LaSc2In2N5 (Imm2) | GGA-PBEsol | minimum optical phonon frequency ω_min at the Γ point (imaginary modes negative): -199.7 cm-1
RbKZn₂P₂ (P3̄m1) | SevenNet-0 (machine-learned potential) (remark: without LO-TO splitting) | highest Γ-point phonon frequency: 234 cm-1
zircon-type lutetium vanadate (I4₁/amd) | LAK | calculated energy gap: 3.40 eV [experiment: band gap 3.8 eV (single crystal)]
GeAlGaO₄ (Cc) | MACE-MPA-0 (machine-learned potential) | isotropic aggregate V_S: 2.793 km s⁻¹ | θ_D^el: 374.9 K
LaNi₂Si (Pmmn) | PET-OMat-S (machine-learned potential) | polycrystalline shear modulus in the Voigt-Reuss-Hill approximation: 26.15 GPa | modulus of elasticity (Hill average): 71.69 GPa | ν_H: 0.371 | polycrystalline longitudinal sound velocity: 4.352 km s⁻¹ | isotropic aggregate V_S: 1.973 km s⁻¹ | θ_D^el: 254.7 K
In3Ga2Sb5 (R3m) | SG4 (remark: doubtful: it includes the strain energy of another functional's geometry) | formation energy from the elements: -0.02 eV per atom
SrCaI₄ (P2/m), (100) plane strained biaxially by -2% | r2SCAN+D3(BJ) | minimum optical phonon frequency ω_min at the Γ point (imaginary modes negative): 39.61 cm-1
VO2 (Fm-3m), on the lattice of CrO2 | GGA-PBEsol | N(E) within ~0.2 eV of E_F: 0.630 states/eV per atom | average Fermi velocity: 1.529 10⁵ m/s | spin polarization P close to the Fermi level: 100 % | largest atomic spin magnetic moment: 1.103 μ_B
BaTiN2 (P4/nmm) | HISS (remark: doubtful) | electron effective mass m*: 0.36 m0
CsCl-type PdIn | HSE | N(E) within ~0.4 eV of E_F: 0.263 states/eV per atom
ZrSnO₄ (Cmmm), P = 4 GPa | HSE | largest Zr–ligand distance in the first coordination shell: 2.091 Å | relative volume variation: -1.814 %
YPtNi (Imma) | DFT-LDA | V/N: 15.9 Å³/atom
CdZn₃Se₃Te (Cm), uniaxial strain ε = +3% along [001] | DFT-LDA | V/N: 24.8 Å³/atom
Se₄O₉ (R3̄), under biaxial strain of -3% in the (0001) plane, other dimensions fixed | r2SCAN+D3(BJ) | minimum optical phonon frequency ω_min at the Γ point (imaginary modes negative): 80.32 cm-1
2H-molybdenum(IV) telluride (P6₃/mmc), uniaxial strain ε = +2% along [0001] | rVV10 (remark: without LO-TO splitting) | highest Γ-point phonon frequency: 272 cm-1 [experiment: unstrained MoTe2 (P63/mmc): highest zone-centre phonon 290 cm⁻¹ (micro-Raman)]
BaCaSnSb₂ (Cmc2₁) | r²SCAN (remark: without LO-TO splitting) | highest Γ-point phonon frequency: 207 cm-1